Experimentally, unstrained YTaO4 (M fergusonite (monoclinic)) has a highest zone-centre phonon of 825 cm⁻¹ (Raman-active modes only, Raman spectroscopy). Calculations on YTaO4 in I-4m2 (on the lattice of ScTaO4) with DFT (PBEsol) (remark: without LO-TO splitting) yield a highest zone-center phonon frequency of 775 cm-1.
Calculations on V$_{2}$TiHfO$_{8}$ in Cmm2, orthorhombic with PET-OMat-S (machine-learned potential) (remark: without LO-TO splitting) yield a highest zone-center phonon frequency of 767 cm-1.
With PET-OMAD-S (machine-learned potential), we obtain for In$_{2}$Tl$_{2}$IClBr$_{2}$ in P4mm, tetragonal (remark: without LO-TO splitting) a highest zone-center phonon frequency of 108 cm-1.
With PBE+D3, we obtain for ZnMgO$_{2}$ in R$\bar{3}$m, rhombohedral (remark: doubtful; without LO-TO splitting) a highest zone-center phonon frequency of 531 cm-1.
Calculations on TiSn$_{2}$SiO$_{8}$ in I$\bar{4}$m2, tetragonal with SevenNet-l3i5 (machine-learned potential) (remark: without LO-TO splitting) yield a highest zone-center phonon frequency of 913 cm-1.
Calculations on SnGeSi$_{14}$ in P$\bar{4}$2m, tetragonal with GFN1-xTB (tight binding) (remark: without LO-TO splitting) yield a highest zone-center phonon frequency of 462 cm-1.
In experiments on unstrained CuInSe2 (I-42d), the highest zone-centre phonon is 212 cm⁻¹ (unpolarised far-infrared reflectivity). Calculations on chalcopyrite CuInSe2 in I-42d (-1% uniaxial strain along [001]) with DFT (PBE) (remark: without LO-TO splitting) yield a highest zone-center phonon frequency of 197 cm-1.
Experimentally, PtS2 (P-3m1) has a highest zone-centre phonon of 343 cm⁻¹ (film, Raman). With rev-vdW-DF2, we obtain for 1T-PtS2 in P-3m1 (remark: without LO-TO splitting) a highest zone-center phonon frequency of 326 cm-1.
Calculations on rutile NbO2 in P42/mnm with DFT (PBE) (remark: without LO-TO splitting) yield a highest zone-center phonon frequency of 612 cm-1.
Calculations on Ag$_{3}$Pd in I4/mmm, tetragonal (uniaxially strained by +1.5% along [001]) with DFT (PBE) (remark: without LO-TO splitting) yield a highest zone-center phonon frequency of 170 cm-1.
With PET-OMat-S (machine-learned potential), we obtain for Al$_{4}$N$_{3}$P in Amm2, orthorhombic (remark: without LO-TO splitting) a highest zone-center phonon frequency of 648 cm-1.
In the lab, AlN (F-43m) shows a highest zone-centre phonon of 646 cm⁻¹ (film, infrared spectroscopic ellipsometry). With vdW-DF-C09, we obtain for cubic aluminum nitride in F$\bar{4}$3m, cubic ((111) biaxial strain, ε = -1%) (remark: without LO-TO splitting) a highest zone-center phonon frequency of 671 cm-1.
Calculations on tetragonal lithium indium oxide ((001) biaxial strain, ε = -1.5%) with DFT (PBEsol) (remark: without LO-TO splitting) yield a highest zone-center phonon frequency of 587 cm-1.
Calculations on Pd$_{5}$Ca in P6/mmm, hexagonal (using the SrPd$_{5}$ cell parameters) with DFT-LDA (remark: without LO-TO splitting) yield a highest zone-center phonon frequency of 264 cm-1.
With PET-OMat-S (machine-learned potential), we obtain for Mg$_{2}$Cd$_{3}$Se$_{4}$Te in Cm, monoclinic (remark: without LO-TO splitting) a highest zone-center phonon frequency of 278 cm-1.
Calculations on B2 ruthenium aluminide with PET-OMAD-S (machine-learned potential) (remark: without LO-TO splitting) yield a highest zone-center phonon frequency of 317 cm-1.
With PBEsol+D3, we obtain for Al$_{2}$PSb in P3m1, trigonal (uniaxially strained by -1.5% along [11$\bar{2}$0]) (remark: without LO-TO splitting) a highest zone-center phonon frequency of 425 cm-1.
With DFT (PBEsol), we obtain for B4Al2P5As in Pmm2 (remark: without LO-TO splitting) a highest zone-center phonon frequency of 725 cm-1.
With PET-MAD-S 1.6 (machine-learned potential), we obtain for Ag$_{2}$HN in R3m, rhombohedral (remark: without LO-TO splitting) a highest zone-center phonon frequency of 3237 cm-1.
With MACE-MPA-0 (machine-learned potential), we obtain for GaScN2 in P3m1 (on the lattice of GaAlN2) (remark: without LO-TO splitting) a highest zone-center phonon frequency of 702 cm-1.
With MACE-MPA-0 (machine-learned potential), we obtain for PdCoMn in P3m1, trigonal (remark: without LO-TO splitting) a highest zone-center phonon frequency of 220 cm-1.
Calculations on Cd$_{3}$Cs$_{2}$N$_{2}$Se in P6/mmm, hexagonal with MACE-MPA-0 (machine-learned potential) (remark: without LO-TO splitting) yield a highest zone-center phonon frequency of 726 cm-1.
Calculations on a nanosheet of mercury(II) iodide with PET-OMat-S+D3(BJ) (machine-learned potential) (remark: without LO-TO splitting) yield a highest zone-center phonon frequency of 134 cm-1.
Calculations on Zn2HgS2Se in P3m1 with DFT (PBEsol) (remark: without LO-TO splitting) yield a highest zone-center phonon frequency of 313 cm-1.